DFT results

Calculations on CuLa2Ba2O6 (I4/mmm) with PBEsol yield a volume of 16.7 Å³ per atom.

Calculations on gamma-Si3N4 (Fd-3m) (+1.5% biaxial strain in the (001) plane) with MACE-MPA-0 (machine-learned potential) yield a volume of 8.7 Å³ per atom. In the lab, unstrained Si3N4 (P63/m) shows a volume of 10.40 Å³/atom (295 K, diffraction).

With r2SCAN, we obtain for Ga3As2Sb (I-4m2) a volume of 24.7 Å³ per atom.

With r²SCAN+rVV10, we obtain for Hf2PbBaO6 (P4/mmm) a volume of 14.2 Å³ per atom.

Calculations on MnTiO4 (Cmmm) with PBE yield a volume of 10.1 Å³ per atom.

With PET-OMat-S (machine-learned potential), we obtain for ordered KCl0.5Br0.5 (R-3m) a volume of 35.1 Å³ per atom.

Calculations on Al2ZnSe2Te2 (C2) with SevenNet-l3i5 (machine-learned potential) yield a volume of 28.5 Å³ per atom.

Calculations on Sn2Au7Rb4 (R-3m) (+1.5% (11-20) biaxial strain) with WC yield a volume of 30.3 Å³ per atom. In experiments on unstrained Sn2Au7Rb4 (R-3m), the volume is 29.88 Å³/atom (diffraction).

With rigid-ion Morse (force field), we obtain for scandium aluminate (R-3c) a volume of 9.8 Å³ per atom. Measurements on ScAlO3 (Pnma) find a volume of 9.30 Å³/atom (293 K, diffraction).

Calculations on MoW3S8 (R3m) (-0.75% biaxial strain in the (0001) plane) with GFN1-xTB (tight binding) yield a volume of 16.8 Å³ per atom.

With PBEsol, we obtain for ordered Sn0.25Ge0.25Si0.5O2 (Pm) (+1% (001) biaxial strain) a volume of 9.4 Å³ per atom.

With CHGNet 0.3.0 (machine-learned potential), we obtain for GeHf2O6 (C222) (+2% (100) biaxial strain) a volume of 22.1 Å³ per atom.

With CHGNet 0.3.0 (machine-learned potential), we obtain for CdBaAs2O7 (P-1) (+1.5% (001) biaxial strain) a volume of 15.8 Å³ per atom.

Calculations on Ta2Co (I4/mcm) with PBEsol yield a volume of 15.0 Å³ per atom. Experiment gives it a volume of 15.49 Å³/atom (diffraction).

Calculations on Al3P2As (Cm) with LDA yield a volume of 20.7 Å³ per atom.

Calculations on CoNiCuAl3 (Pm) (-2.25% biaxial strain in the (010) plane) with PBEsol yield a volume of 11.8 Å³ per atom.